Calculated properties

| compound | space group | case | theory | remark | result | lab value |
|---|---|---|---|---|---|---|
| 2H-molybdenum ditelluride | No. 194 | uniaxial strain ∥ [1$\bar{1}$00]: -1.5%, transverse dimensions constant | rVV10 | without LO-TO splitting | highest Γ-point phonon frequency 275 1/cm | unstrained MoTe2 (P63/mmc): highest zone-centre phonon 290 cm⁻¹ (micro-Raman) |
| V$_4$ReMo$_3$ | No. 69 | - | HISS | - | average DOS within approximately ±0.2 eV of the Fermi level 0.478 states/eV per atom | - |
| Hf4AlPC2 | P-6m2 | on the lattice of Hf4InPC2 | PET-MAD-S 1.6 (machine-learned potential) | - | lowest optical phonon frequency at Γ (imaginary shown as negative) 65.86 1/cm | - |
| AgCuIn$_2$S$_2$Te$_2$ | No. 5 | - | PBEsol | without LO-TO splitting | highest Γ-point phonon frequency 280 1/cm | - |
| SrAl$_2$Te$_4$ | No. 125 | -3% biaxial strain parallel to (110) | HSE06 | - | calculated electronic band gap 1.9 eV | - |
| In$_4$GaSb$_5$ | No. 82 | - | r²SCAN | doubtful: the gap is so narrow that the bands may be crossed or inverted | calculated electronic band gap 0.1 eV | Ga0.2In0.8Sb (alloy, F-43m): band gap 0.23 eV (polycrystal, 300 K, electrical and optical) |
| Tl$_3$TeBr | No. 12 | - | HSE06 | - | calculated electronic band gap 1.0 eV | - |
| PdAu$_3$ | No. 139 | - | PET-OMat-S (machine-learned potential) | - | atomic volume 17 Å³ per atom | - |
| TiAuGa | F-43m | on the lattice of HfAuGa | HSEsol | - | calculated electronic band gap 0.9 eV | - |
| RhPt3 | I4/mmm | - | r2SCAN+rVV10 | - | atomic volume 15 Å³ per atom | - |
| Ba$_2$TiS$_2$Te$_2$ | No. 139 | - | MGGAC | - | average DOS within approximately ±0.2 eV of the Fermi level 0.099 states/eV per atom | - |
| LaPdSi | P-6m2 | +2.4% uniaxial strain along [1-100] | LAK | - | average DOS within approximately ±0.2 eV of the Fermi level 0.705 states/eV per atom; avg. Fermi velocity v$_F$ 4.105 10⁵ m/s; strain energy per atom 3.320 meV atom⁻¹; σ (uniaxial, tension positive) 1.933 GPa | - |
| Cd$_6$S$_2$Te$_3$Se | No. 8 | - | PBEsol | - | incompressibility 47 GPa | - |
| SrCaS$_4$ | No. 13 | - | SevenNet-0 (machine-learned potential) | - | incompressibility 36 GPa | - |
| Mg$_2$V$_2$Zr | No. 139 | - | r²SCAN | not the ground state; doubtful | average DOS within approximately ±0.2 eV of the Fermi level 0.951 states/eV per atom | - |
| Y$_2$RhGe | No. 38 | in the unit cell of Y$_2$AuGe | r²SCAN | without LO-TO splitting | highest Γ-point phonon frequency 183 1/cm | - |